DFT results

formula, symmetry, system, lab value, theory, remark, result
LiY, "Cmmm, orthorhombic", -, -, HSE, -, density of states N(E) averaged over approximately EF ± 0.4 eV 0.920 states/eV per atom
ScPd5As, "P4/mmm, tetragonal", "Al_As center, on 1 of 4 sublattice sites", -, HSE, -, density of states N(E) averaged over approximately EF ± 0.4 eV 0.157 states/eV per atom
PdAu6, P4/mmm, "Cd substituting for Au (10-fold site), 1 in 24", -, r²SCAN+SOC, -, density of states N(E) averaged over approximately EF ± 0.4 eV 0.291 states/eV per atom
TiPd2Sn, -, "(110) film, about 9 Å thick, with Pt for the outermost Pd", -, LDA, -, density of states N(E) averaged over approximately EF ± 0.2 eV 0.779 states/eV per atom
KInH, "R-3m, rhombohedral", "V_In⁰ center, relative to the pure elements, supercell of 24 atoms", -, HSE, doubtful: it includes the strain energy of another functional's geometry, ΔEf 1.8 eV
Ti4WIn3, "P4/mmm, tetragonal", "V_W⁰ center, relative to the pure elements, supercell of 32 atoms", -, GGA-PBEsol, -, ΔEf 2.0 eV
LiAgBi2Se4, "P2/m, monoclinic", "V_Bi⁰ center (site 2 of 2), 32-atom supercell", -, r²SCAN, -, average nearest-neighbor outward relaxation at the defect site 0.088 angstrom; maximum host-atom displacement 0.192 angstrom
CaLa2As2, "P4/mbm, tetragonal", -, -, HSE, -, density of states N(E) averaged over approximately EF ± 0.2 eV 0.213 states/eV per atom
Sc3Ir2Zn, "P4/mmm, tetragonal", -, -, HSE, doubtful: it includes the strain energy of another functional's geometry, ΔHf -1.0 eV atom⁻¹
NbIr, P4/mmm, "Cr substituting for Nb, 1 in 16", -, r²SCAN+rVV10, -, ΔE_sub 0.9 eV
RhPd8 (110) surface, "I4/mmm, tetragonal", thickness t = 17.4 Å, -, r²SCAN, -, density of states N(E) averaged over approximately EF ± 0.2 eV 2.064 states/eV per atom
Ta8Ir, "I4/mmm, tetragonal", "V_Ta⁰ center (8-fold site), 27-atom supercell, Ta-rich conditions", -, PET-MAD-S 1.6 (machine-learned potential), -, ΔEf 2.4 eV
ZnCN2, C2, "Ge substituting for N, 1 in 16", undoped ZnCN2 (I-42d): band gap = 4.32 eV (indirect gap), HSE, -, theoretical widest band gap in the vicinity of the Fermi level 1.578 eV; theoretical ε(lowest unoccupied) − ε(highest occupied) 1.307 eV; total spin moment ms of the cell 1 Bohr magnetons; largest on-site spin moment 0.119 Bohr magnetons
Ba4NiO6, "R-3c, rhombohedral", -, -, PBEsol+DMFT, -, largest persistent d-electron local moment in the paramagnet 0.028 Bohr magnetons; maximum equal-time d-shell moment 1.203 Bohr magnetons
ScFeAl, "Amm2, orthorhombic", -, -, PBEsol+DMFT, -, largest persistent d-electron local moment in the paramagnet 1.316 Bohr magnetons; maximum equal-time d-shell moment 2.165 Bohr magnetons
Ti4Cu2Al3Pt, "Amm2, orthorhombic", -, -, SOGGA11, doubtful: it includes the strain energy of another functional's geometry, Ti2CuAl2–Ti2CuPt2 mixing energy (I4mm endmembers as reference) -30.23 meV per atom
CsPdCl3, Ibam, "Ga substituting for Pd, 1 in 8", -, HSE, -, theoretical widest band gap in the vicinity of the Fermi level 1.425 eV; total spin moment ms of the cell 1 Bohr magnetons; largest on-site spin moment 0.592 Bohr magnetons
ScAgSe2 (100) surface, "P2_12_12_1, orthorhombic", thickness t = 7.9 Å, -, HSE, -, theoretical E_gap 2.5 eV
RbBeCl3 (010) surface, "Cmc2_1, orthorhombic", thickness t = 6.9 Å, -, MS2, -, ionization potential 6.9 eV
ZnGa4Al5, "P2/m, monoclinic", -, -, GGA-PBEsol, -, V/N 16 Å3/atom
Rh2AgZn3, "P4/mmm, tetragonal", "V_Rh⁰ center, 24-atom supercell", -, r²SCAN+SOC, -, density of states N(E) averaged over approximately EF ± 0.4 eV 0.289 states/eV per atom
Y3PtIn5 (10-10) surface, "P-62m, hexagonal", thickness t = 6.4 Å, -, GGA-PBEsol, -, E_vac − EF 3.7 eV
Hf2CrSi2 (100) surface, "P4/mbm, tetragonal", thickness t = 9.6 Å, -, r²SCAN, -, net magnetic moment μ 0.5 μB/atom
Hf2TiS4Se2, "P-3m1, trigonal", "As_Se center, on 1 of 8 sublattice sites", -, LDA, doubtful: it includes the strain energy of another functional's geometry, ΔE_sub 1.9 eV